According to LDA, B2 TiRu (ε_[111] = -3%, uniaxial) has a volume of 14 Å³/atom. Measurements on unstrained TiRu (Pm-3m) find a volume of 14.47 Å³/atom (diffraction).